Calculated properties

Task: estimate the SevenNet-l3i5 (machine-learned potential) result for AlNb [No. 129].
Answer: bulk elastic modulus 130 GPa

Task: estimate the HSE06 hybrid DFT result for titanium disilicide [No. 11].
Answer: bulk elastic modulus 143 GPa
In the lab, TiSi2 (Fddd) shows a bulk modulus of 148.9 GPa (single crystal, Hill average of Nakamura's measured elastic constants).

Task: estimate the GGA-PBEsol result for MgPtAs [F-43m].
Answer: bulk elastic modulus 110 GPa

Task: estimate the SevenNet-l3i5 (machine-learned potential) result for IrBa2O6 [No. 225].
Answer: bulk elastic modulus 48 GPa

Q: What does r2SCAN meta-GGA give for Ga2InPt3La3 [No. 38]?
A: The bulk elastic modulus is 89 GPa.

Task: estimate the r2SCAN meta-GGA result for ZnBeS2 [No. 8].
Answer: bulk elastic modulus 88 GPa

Task: estimate the MACE-MPA-0 (machine-learned potential) result for Ta3Nb2W5 [P2/m].
Answer: bulk elastic modulus 290 GPa

Q: What does SevenNet-l3i5 (machine-learned potential) give for Ni2Pt7Ir [No. 8]?
A: The bulk elastic modulus is 160 GPa.

Q: What does GGA-PBEsol give for AgMgCa4 [No. 123]?
A: The bulk elastic modulus is 26 GPa.

Task: estimate the GGA-PBEsol result for KFr3Br4 [No. 65].
Answer: bulk elastic modulus 13 GPa

Task: estimate the r2SCAN meta-GGA result for NiPdHf2Si2 [No. 160].
Answer: bulk elastic modulus 160 GPa

Q: What does r2SCAN meta-GGA give for WCa3N3 [No. 176]?
A: The bulk elastic modulus is 63 GPa.

Q: What does PET-OMat-S (machine-learned potential) give for Co2MnFe6 [No. 148]?
A: The bulk elastic modulus is 150 GPa.

Task: estimate the PET-OMat-S (machine-learned potential) result for Zn2MgCdS3Se [Pm].
Answer: bulk elastic modulus 57 GPa

Q: What does EAM (force field) give for Ag7MgAu4Pt4 [No. 160]?
A: The bulk elastic modulus is 145 GPa.

Task: estimate the MACE-MPA-0 (machine-learned potential) result for GaPd6La2 [No. 12].
Answer: bulk elastic modulus 99 GPa